First-principles data

Ni3S in C2/m, #12 | DFT-r2SCAN | lattice constant a 7.913 angstrom | cell length b 3.510 angstrom | lattice parameter c 6.929 angstrom | volumetric mass density 7.394 g/cm3 | mean NN distance 2.192 angstrom | conventional-cell β 103.7 deg
zinc-blende cadmium selenide in F-43m, #216 | DFT-HSE06 | lattice constant a 6.148 angstrom | volumetric mass density 5.470 g/cm3 | mean NN distance 2.662 angstrom | shortest Se–neighbor distance in the first coordination shell 2.662 angstrom | distance from Se to its farthest first-shell neighbor 2.662 angstrom [lab value: a = 6.05 Å (cubic, 300 K), density = 5.74 g/cm³ (zincblende, 300 K)]
SbAs5S3Se6 in Cm, #8, uniaxial strain ε = -1.5% along [100] | r2SCAN+D3(BJ) | lattice constant a 6.433 angstrom | cell length b 11.34 angstrom | lattice parameter c 9.639 angstrom | volumetric mass density 5.157 g/cm3 | mean NN distance 2.572 angstrom | shortest S–neighbor distance in the first coordination shell 2.633 angstrom
BaPbUCoO6 in I-4m2, #119 | DFT-PBEsol | lattice constant a 5.704 angstrom | lattice parameter c 8.065 angstrom | volumetric mass density 9.335 g/cm3 | mean NN distance 2.122 angstrom
EuSrTi2O6 in I-42m, at 4 GPa | DFT-PBEsol | lattice constant a 5.415 angstrom | lattice parameter c 7.800 angstrom | volumetric mass density 6.262 g/cm3 | mean NN distance 2.059 angstrom
Ta4Nb7 in P-1, #2, (001) plane strained biaxially by -1.5% | DFT-r2SCAN | lattice constant a 2.826 angstrom | cell length b 7.082 angstrom | lattice parameter c 9.964 angstrom | volumetric mass density 11.62 g/cm3 | mean NN distance 2.813 angstrom | shortest Nb–neighbor distance in the first coordination shell 2.790 angstrom
Hf3MnPd12 in P4/mmm, #123 | DFT-r2SCAN | lattice constant a 3.967 angstrom | lattice parameter c 15.84 angstrom | volumetric mass density 12.44 g/cm3 | mean NN distance 2.778 angstrom | shortest Hf–neighbor distance in the first coordination shell 2.742 angstrom | distance from Hf to its farthest first-shell neighbor 2.869 angstrom
CoPtNiSi3 in Pmm2, #25 | DFT-r2SCAN | lattice constant a 3.725 angstrom | cell length b 3.796 angstrom | lattice parameter c 5.728 angstrom | volumetric mass density 8.139 g/cm3 | mean NN distance 2.320 angstrom | shortest Ni–neighbor distance in the first coordination shell 2.272 angstrom
Sn4Pb2STe5 in P3m1 | DFT-HSE06 | lattice constant a 4.466 angstrom | lattice parameter c 21.87 angstrom | volumetric mass density 6.857 g/cm3 | mean NN distance 3.126 angstrom | shortest S–neighbor distance in the first coordination shell 2.964 angstrom | distance from S to its farthest first-shell neighbor 3.040 angstrom
CoPtNi6Si8 in Pm, #6, (001) plane strained biaxially by -1% | DFT-r2SCAN | lattice constant a 5.617 angstrom | cell length b 3.333 angstrom | lattice parameter c 10.38 angstrom | volumetric mass density 7.102 g/cm3 | mean NN distance 2.270 angstrom | shortest Ni–neighbor distance in the first coordination shell 2.247 angstrom
Nb3MoRu2 in P4/mmm, -2% biaxial strain in the (001) plane | DFT-r2SCAN | lattice constant a 3.124 angstrom | lattice parameter c 9.681 angstrom | volumetric mass density 10.14 g/cm3 | mean NN distance 2.719 angstrom | shortest Mo–neighbor distance in the first coordination shell 2.717 angstrom | distance from Mo to its farthest first-shell neighbor 2.717 angstrom
BaMnOsO6 in P312 | DFT-r2SCAN | lattice constant a 5.106 angstrom | lattice parameter c 5.751 angstrom | volumetric mass density 6.119 g/cm3 | mean NN distance 1.988 angstrom | shortest Os–neighbor distance in the first coordination shell 1.930 angstrom | distance from Os to its farthest first-shell neighbor 1.930 angstrom
SrV2MoO8 in C2/m, #12, (010) plane strained biaxially by -1.5% | DFT-r2SCAN | lattice constant a 9.461 angstrom | cell length b 5.632 angstrom | lattice parameter c 6.657 angstrom | volumetric mass density 3.871 g/cm3 | mean NN distance 1.799 angstrom | shortest Mo–neighbor distance in the first coordination shell 1.945 angstrom
CoPtCu5 in Cm, +2% biaxial strain in the (001) plane | DFT-PBEsol | lattice constant a 11.17 angstrom | cell length b 2.663 angstrom | lattice parameter c 6.162 angstrom | volumetric mass density 11.18 g/cm3 | mean NN distance 2.473 angstrom | shortest Pt–neighbor distance in the first coordination shell 2.516 angstrom
SrCa3Cu4 in P3m1, #156, uniaxial strain ε = +1% along [1-100] | DFT-r2SCAN | lattice constant a 4.215 angstrom | lattice parameter c 14.50 angstrom | volumetric mass density 3.463 g/cm3 | mean NN distance 2.741 angstrom | shortest Sr–neighbor distance in the first coordination shell 3.178 angstrom | distance from Sr to its farthest first-shell neighbor 3.207 angstrom
NaAgTa2N4 in C2, #5, ordered, space group I-4 | DFT-HSE06 | lattice constant a 7.333 angstrom | cell length b 9.051 angstrom | lattice parameter c 5.186 angstrom | volumetric mass density 7.484 g/cm3 | mean NN distance 2.057 angstrom
InAl5P2As4 in P3m1, #156, (0001) plane strained biaxially by -1% | DFT-HSE06 | lattice constant a 3.970 angstrom | lattice parameter c 19.80 angstrom | volumetric mass density 3.756 g/cm3 | mean NN distance 2.422 angstrom | shortest Al–neighbor distance in the first coordination shell 2.371 angstrom | distance from Al to its farthest first-shell neighbor 2.455 angstrom
magnesium orthosilicate (Mg2SiO4) in P-3m1, #164, uniaxial strain ε = -0.75% along [1-100] | DFT-r2SCAN | lattice constant a 5.897 angstrom | lattice parameter c 4.778 angstrom | volumetric mass density 3.231 g/cm3 | mean NN distance 1.764 angstrom | shortest O–neighbor distance in the first coordination shell 1.616 angstrom | distance from O to its farthest first-shell neighbor 1.656 angstrom [lab value: unstrained Mg2SiO4 (olivine, Pnma): density = 3.22 g/cm³]
alpha-zinc phosphide in P42/nmc, #137, uniaxial strain ε = +2.4% along [001] | DFT-r2SCAN | lattice constant a 7.978 angstrom | lattice parameter c 11.59 angstrom | volumetric mass density 4.649 g/cm3 | mean NN distance 2.346 angstrom | shortest P–neighbor distance in the first coordination shell 2.316 angstrom | distance from P to its farthest first-shell neighbor 2.609 angstrom [lab value: unstrained Zn3P2 (P42/nmc): density = 4.55 g/cm³ (288 to 298 K); unstrained Zn3P2 (tetragonal, P42/nmc): a = 8.1, c = 11.45 Å]
tetradymite-type Sb2SeTe2 in R-3m, #166, (11-20) plane strained biaxially by -3% | r2SCAN+D3(BJ) | lattice constant a 4.120 angstrom | lattice parameter c 29.40 angstrom | volumetric mass density 6.512 g/cm3 | mean NN distance 2.943 angstrom | shortest Te–neighbor distance in the first coordination shell 2.942 angstrom | distance from Te to its farthest first-shell neighbor 2.975 angstrom [lab value: unstrained Sb2SeTe2 (rhombohedral tetradymite, R-3m): a = 4.178, c = 29.896 Å (300 K, hexagonal setting, powder XRD)]
Fe6Ga2N in P4/mmm | DFT-PBEsol | lattice constant a 3.703 angstrom | lattice parameter c 7.051 angstrom | volumetric mass density 8.389 g/cm3 | mean NN distance 2.150 angstrom
Sc3Se2S2 in C2/m, #12 | DFT-r2SCAN | lattice constant a 13.95 angstrom | cell length b 3.797 angstrom | lattice parameter c 6.576 angstrom | volumetric mass density 3.790 g/cm3 | mean NN distance 2.609 angstrom | conventional-cell β 116.1 deg
GaAlO3 in R3m, #160 | DFT-PBEsol | lattice constant a 3.076 angstrom | lattice parameter c 17.54 angstrom | volumetric mass density 5.013 g/cm3 | mean NN distance 1.888 angstrom
CsCl-type lead selenide | DFT-r2SCAN | lattice constant a 3.765 angstrom | volumetric mass density 8.905 g/cm3 | mean NN distance 3.260 angstrom | shortest Pb–neighbor distance in the first coordination shell 3.260 angstrom | distance from Pb to its farthest first-shell neighbor 3.260 angstrom [lab value: PbSe (clausthalite, Fm-3m): density = 8.1 g/cm³ (288 K)]